| Compound | Symmetry | Case | Theory | Remark | Result | measured |
|---|---|---|---|---|---|---|
| Co4 Ta3 Zn1 | No. 166 | - | DFT-r2SCAN | - | formation energy from the elements -0.20 eV/atom | - |
| TiTe | P63/mmc | - | r²SCAN+rVV10 | - | shear modulus G 49 GPa; Young's modulus 116 GPa | - |
| Bi1 Nb3 O10 | No. 2 | - | DFT-r2SCAN | - | shear modulus G 62 GPa; Young's modulus 158 GPa | - |
| O3 Pt1 Sr1 | No. 185 | - | DFT-r2SCAN | - | shear modulus G 41 GPa; Young's modulus 106 GPa | - |
| I1 O6 Pb1 Y1 | No. 163 | - | G0W0 from r²SCAN | - | one-shot GW band gap 3.85 eV | - |
| hexagonal GeSb$_4$Te$_7$ | - | - | vdW-DF-cx | - | theoretical density 6.54 g/cm3; energy relative to competing phases -1 meV/atom | density 6.503 g/cm³ (trigonal, calculated from lattice parameters) |
| Al1 Ba2 Nb1 O6 | No. 194 | - | DFT-HSE06 | - | calculated lowest direct bandgap 3.05 eV; calculated E$_{gap}$ with SO coupling 3.04 eV | - |
| Al23 O7 | No. 156 | - | r²SCAN+rVV10 | - | flatness of the crystal's equilibrium form 1.36; fractional area of the dominant set of symmetry-equivalent faces on the Wulff polyhedron 41 %; mean surface energy of the equilibrium morphology 1.22 J m⁻²; formation energy of a 5 nm nanoparticle -1.087 eV/atom; sphericity of the Wulff shape 0.85 | - |
| Cu1 Nd1 O3 | No. 62 | - | r²SCAN+U | - | theoretical density 6.92 g/cm3; energy relative to competing phases 50 meV/atom | - |
| LaAl2N3 | Cmc21 | (110) surface | DFT-r2SCAN | - | E$_{surf}$ 1.43 J m⁻² | - |
| Cr3 Nb9 S16 | No. 164 | - | DFT-r2SCAN | - | shear modulus G 63 GPa; Young's modulus 155 GPa | - |
| Gd1 Mg3 Mo6 N1 O15 | No. 156 | - | r²SCAN+U | - | formation energy from the elements -2.18 eV/atom | - |
| P4 S13 V2 | No. 2 | - | r²SCAN+rVV10 | - | total magnetic moment per atom 0.00 Bohr magnetons per atom | - |
| N13 O17 Ti18 | No. 38 | (031) surface plane | DFT-r2SCAN | - | E$_{surf}$ 0.96 J m⁻² | - |
| Cs1 Cu1 Te1 | No. 129 | - | HSE06+D3 | - | average volume per atom 29.1 Å^3/atom | - |
| Cs1 Li1 Na1 Sb1 | No. 11 | - | r²SCAN+rVV10 | - | formation energy from the elements -0.62 eV/atom | - |
| As2 Be1 Sn1 | No. 33 | (120) surface plane | DFT-r2SCAN | - | E$_{surf}$ 0.72 J m⁻² | - |
| 1T-NbTe$_2$ | - | - | rev-vdW-DF2 | - | calculated E$_{gap}$ 0.00 eV | NbTe2 (C2/m): band gap 0 eV (a metal, no gap) |
| Pa1 Ru3 | No. 221 | - | DFT-r2SCAN | - | calculated E$_{gap}$ 0.00 eV | - |
| Br1 Ga1 | No. 63 | - | r²SCAN+rVV10 | - | theoretical density 4.70 g/cm3; energy relative to competing phases 109 meV/atom; cohesion energy 2.78 eV/atom | - |
| Mg1 Rb2 S4 Sn1 | No. 121 | - | r²SCAN+rVV10 | - | mean surface energy of the equilibrium morphology 0.40 J m⁻²; fractional area of the dominant set of symmetry-equivalent faces on the Wulff polyhedron 50 %; flatness of the crystal's equilibrium form 1; elongation of the Wulff polyhedron 2.07; sphericity of the Wulff shape 0.86; formation energy of a 5 nm nanoparticle -1.159 eV/atom | - |
| C3 Hf1 Nb1 Ta1 | No. 44 | - | DFT-r2SCAN | - | bulk modulus K 299 GPa | - |
| magnesite (MgCO$_3$) | No. 167 | ion: Cu, by: interstitial, directions: 1 | r²SCAN (on a learned potential's structures, which DFT didn't relax again where its forces were small, with any size correction from that potential's own relaxations) | - | copper interstitial migration energy along the most favorable pathway 0.75 eV | - |
| Bi3 La1 O4 S2 | No. 6 | - | DFT-r2SCAN | - | theoretical density 7.99 g/cm3; energy relative to competing phases 30 meV/atom; cohesion energy 4.42 eV/atom | - |
| Ag1 Lu1 Ni4 | No. 216 | - | DFT-r2SCAN | - | bulk modulus K 159 GPa | - |
| Mg3RuW4O16 | P-1 | (211) surface | r²SCAN+U | with the H2O split | cation-site H$_2$O adsorption energy -2.58 eV; CO adsorption energy minus H$_2$O adsorption energy on a metal/metalloid cation 0.93 eV | - |
| As3 Co2 Ge1 | No. 6 | - | DFT-r2SCAN | the magnetic order is undecided | total magnetic moment per atom 0.00 Bohr magnetons per atom | - |
| Au1 C1 Hf2 | No. 129 | - | DFT-r2SCAN | - | formation energy from the elements -0.78 eV/atom | - |
| BaMg2GaAlN4 | P2/m | - | PBEsol ΔSCF, scaled to measurement | - | estimated energy of the first Ce³⁺ 4f–5d absorption band 2.41 eV | - |
| Ni3 Ta1 | No. 59 | - | DFT-r2SCAN | - | formation energy from the elements -0.34 eV/atom | - |
| Al2 Mg1 N4 Si1 | No. 121 | (102) surface plane | DFT-r2SCAN | - | valence band maximum below the vacuum level 5.17 eV | - |
| BiGe4Te5 | Immm | (112) surface | DFT-r2SCAN | on the Bi side of (112), next to Ge | dissociative adsorption barrier of gas-phase H$_2$ (r2SCAN) 0.7 eV; r2SCAN saddle-point energy for H$_2$ dissociation 0.70 eV | - |